Computed values

Task: estimate the PET-MAD-S 1.6+D3(BJ) (machine-learned potential) result for ScTaAs2I2 (space group Pm, No. 6) (pressure: 1 GPa).
Answer: volume per atom 27 A^3/atom

Q: What does DFT-PBEsol give for ordered Hf0.5Zr0.25Ti0.25O2 (space group Pmm2, No. 25) (pressure: 1.5 GPa)?
A: The volume per atom is 11 A^3/atom.

Q: What does DFT-PBEsol give for SmLaRh2Pt2 intermetallic (space group Imm2, No. 44)?
A: The volume per atom is 18 A^3/atom.

Q: What does DFT (LDA) give for CdSnO2 (cadmium tin oxide) (space group I4mm, No. 107)?
A: The volume per atom is 17 A^3/atom.

Task: estimate the PBE+D3(BJ) result for ordered W0.5Mo0.5Se1.5Te0.5 (space group P3m1, No. 156) (pressure: 4.5 GPa).
Answer: volume per atom 19 A^3/atom

Q: What does DFT-PBE give for CsRbTeI6 (space group F-43m) (+1.5% uniaxial strain along [001])?
A: The volume per atom is 48 A^3/atom.

Task: estimate the MACE-MPA-0 (machine-learned potential) result for ordered ScAl0.5Ga0.5O3 (space group Cm, No. 8).
Answer: volume per atom 11 A^3/atom

Q: What does PET-MAD-S 1.6+D3(BJ) (machine-learned potential) give for InI3 (space group P21/c) (-3% biaxial strain in the (001) plane)?
A: The volume per atom is 41 A^3/atom.

Q: What does DFT-PBEsol give for Pt2Ge (platinum germanide) (space group P6_3/mmc, No. 194) (pressure: 15 GPa)?
A: The volume per atom is 14 A^3/atom.

Q: What does DFT (r2SCAN) give for Ni7Ru intermetallic (space group Fm-3m, No. 225) (remark: doubtful)?
A: The volume per atom is 11 A^3/atom.

Task: estimate the SevenNet-0 (machine-learned potential) result for Ca4CI4 (space group I4/mmm, No. 139) (pressure: 4.5 GPa).
Answer: volume per atom 27 A^3/atom

Q: What does SevenNet-l3i5 (machine-learned potential) give for MgCdZn4O6 (magnesium cadmium zinc oxide) (space group Cm, No. 8)?
A: The volume per atom is 13 A^3/atom.

Task: estimate the DFT-PBEsol result for GaAlO3 (gallium aluminum oxide) (space group Cm, No. 8).
Answer: volume per atom 10 A^3/atom

Q: What does SevenNet-l3i5 (machine-learned potential) give for ordered Si0.0625Ge0.9375 (space group P3m1, No. 156) (ε_biax = -1% in the (0001) plane)?
A: The volume per atom is 23 A^3/atom.

Task: estimate the DFT (LDA) result for KCl (potassium chloride) (pressure: 3 GPa).
Answer: volume per atom 25 A^3/atom
Experimentally, KCl (Fm-3m) at ambient pressure has a volume of 31.08 Å³/atom (298 K, diffraction).

Task: estimate the DFT-PBE result for K6BiAs (potassium bismuth arsenide) (space group P4/mmm, No. 123).
Answer: volume per atom 38 A^3/atom

Task: estimate the r2SCAN+SOC result for ordered Ta0.5Nb0.5C (space group P-6m2, No. 187) (ε_biax = -2.4% in the (0001) plane).
Answer: volume per atom 11 A^3/atom

Task: estimate the MACE-MPA-0 (machine-learned potential) result for ordered Sn0.5Ge0.25Si0.25O2 (space group Cmm2, No. 35) (ε_biax = -1.5% in the (010) plane).
Answer: volume per atom 10 A^3/atom

Task: estimate the DFT-PBE result for SnS2 (tin sulfide) (space group Fd-3m, No. 227).
Answer: volume per atom 24 A^3/atom

Q: What does PET-OMat-S (machine-learned potential) give for BaSrTiPbO6 (space group Pmm2, No. 25) (ε_biax = +2.4% in the (001) plane)?
A: The volume per atom is 15 A^3/atom.

Task: estimate the WC result for TiCoAgAl intermetallic (space group P4mm, No. 99).
Answer: volume per atom 14 A^3/atom

Task: estimate the SCAN result for SrPb3 intermetallic (space group Pm-3m, No. 221).
Answer: volume per atom 31 A^3/atom
In experiments on SrPb3 (P4/mmm), the volume is 30.84 Å³/atom (diffraction).

Q: What does DFT (r2SCAN) give for HfGeSi (space group P2, No. 3) (pressure: 8 GPa)?
A: The volume per atom is 16 A^3/atom.

Q: What does DFT-PBEsol give for ordered In0.5Al0.5N (space group R3m, No. 160) (pressure: 8 GPa)?
A: The volume per atom is 12 A^3/atom.

Q: What does DFT-PBE give for Si3Ge5 (space group Pm) (-1% biaxial strain in the (010) plane)?
A: The volume per atom is 22 A^3/atom.

Q: What does SevenNet-0 (machine-learned potential) give for α-Si3N4 (ε_biax = -2.4% in the (0001) plane)?
A: The volume per atom is 10 A^3/atom.
In the lab, unstrained Si3N4 (P31c) shows a volume of 10.49 Å³/atom (diffraction).

Q: What does r2SCAN+D3(BJ)-ATM+SOC give for cubic NaTaO3 (space group Pm-3m, No. 221) (pressure: 8 GPa)?
A: The volume per atom is 12 A^3/atom.
In the lab, NaTaO3 (Pm-3m) at ambient pressure shows a volume of 12.15 Å³/atom (diffraction).

Task: estimate the Tersoff (force field) result for SiO2 (space group P6_322, No. 182) (pressure: 8 GPa).
Answer: volume per atom 15 A^3/atom
When SiO2 (P3121) at ambient pressure is measured, the volume is 12.62 Å³/atom (diffraction).

Task: estimate the DFT-PBE result for ErCo4As12 (space group Im-3).
Answer: volume per atom 17 A^3/atom

Q: What does PET-OMAD-S (machine-learned potential) give for ScNi2 (space group Fd-3m) (-1% biaxial strain in the (001) plane)?
A: The volume per atom is 13 A^3/atom.
Experimentally, unstrained ScNi2 (Fd-3m) has a volume of 13.72 Å³/atom (diffraction).

Q: What does SevenNet-l3i5 (machine-learned potential) give for LiTaO3 (lithium tantalum oxide) (space group Cmcm, No. 63)?
A: The volume per atom is 15 A^3/atom.
Measurements on LiTaO3 (R3c) find a volume of 10.56 Å³/atom (diffraction).

Task: estimate the DFT (LDA) result for beta-Ag2Se (ε_biax = +1.5% in the (001) plane) (remark: doubtful: it relaxed to a cell whose proportions differ from the given one's by over 8%).
Answer: volume per atom 19 A^3/atom
Experiment gives unstrained Ag2Se (P212121) a volume of 19.86 Å³/atom (290 K, diffraction).